First-principles data

Mg₂CdGeS₄ (Cm) by vdW-DF-C09 (remark: doubtful) -> volume 18.9 Å³/atom
Pd₄Cu₃Sn₂ (C2/m), under biaxial strain of +1% in the (100) plane by DFT (r2SCAN) -> volume 15.2 Å³/atom
Nb7Cr (I4/mmm) by OFR2 -> volume 16.8 Å³/atom
Sr3Au6Zn3AlGa2 (F222), -0.5% biaxial strain in the (010) plane by DFT-PBEsol -> volume 21.0 Å³/atom
cubic antiperovskite Ca₃GeO (Pm3̄m), under biaxial strain of +1% in the (001) plane by DFT (r2SCAN) -> volume 21.3 Å³/atom; vs experiment: unstrained Ca3GeO (Pm-3m): volume 21.14 Å³/atom (diffraction)
RbKZnS (F4̄3m) by SevenNet-0 (machine-learned potential) -> volume 31.4 Å³/atom
CuW₈ (I4/mmm) by DFT-PBEsol -> volume 15.4 Å³/atom
Ti₅Ni₄Al (P4/mmm) by DFT (r2SCAN) -> volume 14.0 Å³/atom
CaAg₂Se₂ (P3̄m1) by DFT (r2SCAN) -> volume 23.2 Å³/atom
Au₅Al (P4/mmm) by EAM (force field) -> volume 17.3 Å³/atom
ordered ScAgCuIn₀.₅Ga₀.₅ (P4̄m2) by r²SCAN+SOC -> volume 16.9 Å³/atom
LiCd₃Ta₂Pd₁₈ (I4mm) by DFT-PBEsol -> volume 15.1 Å³/atom
C₁₀H₁₆O₅ (P1), under an applied pressure of 2 GPa by rVV10 (remark: doubtful: the cell isn't fully relaxed) -> volume 7.3 Å³/atom
BaHgAsF (P4/nmm) by vdW-DF3-opt2 -> volume 23.1 Å³/atom
C2H4Sb4 (Cc), at 4.5 GPa by rVV10 -> volume 15.9 Å³/atom
ordered SnS₁.₅Se₀.₅ (Cm) by rev-vdW-DF2 (remark: doubtful: it relaxed to a cell whose proportions differ from the given one's by over 8%) -> volume 23.9 Å³/atom
Y3Sc2AlN6 (Pmm2) by MACE-MPA-0 (machine-learned potential) -> volume 12.8 Å³/atom
NaCl (R3m), -3% biaxial strain in the (11-20) plane by DFT (r2SCAN) -> volume 28.6 Å³/atom; vs experiment: unstrained NaCl (Fm-3m): volume 22.42 Å³/atom (295 K, diffraction)
NbFeNi (Pma2) by DFT (r2SCAN) -> volume 13.3 Å³/atom
ordered Hf₀.₅Zr₀.₅Ta₂MoC₃ (Pm) by hybrid DFT (HSE06) -> volume 12.3 Å³/atom
Co₄Ga₃Sn (P4/mmm), uniaxial strain ε = +1.5% along [100] by PET-OMAD-S (machine-learned potential) -> volume 12.3 Å³/atom
oxammite (C₂H₁₀N₂O₅) by rVV10 -> volume 8.1 Å³/atom; vs experiment: volume 8.26 Å³/atom (diffraction)
RuCu₃Co₅ (I4̄m2) by DFT-PBEsol -> volume 13.3 Å³/atom
Nb₈Cu (I4/mmm) by DFT (r2SCAN) -> volume 17.4 Å³/atom